DFT results

| compound | space group | case | theory | calculated E<sub>g</sub> [eV] | lab value |
|---|---|---|---|---|---|
| rhombohedral ordered GaTe<sub>0.5</sub>Se<sub>0.5</sub> | R3m, #160 | ε<sub>biax</sub> = -1.5% in the (0001) plane | SCAN | 1.22 | GaTe0.5Se0.5 (alloy, monoclinic, C2/m): band gap = 1.8 eV (nanostructure, photoluminescence) |
| α-tin | Fd-3m, #227 | - | SG4 | 0.00 | band gap = 0.0 eV (α, 0 K) |
| monoclinic Ba<sub>4</sub>SrAu<sub>2</sub>S<sub>7</sub>O | Cm, #8 | ε<sub>biax</sub> = -1.5% in the (100) plane | BLYP | 0.42 | - |
| rhombohedral MgLa<sub>2</sub>GeO<sub>6</sub> | R-3, #148 | under an applied pressure of 15 GPa | HSE06 | 6.01 | - |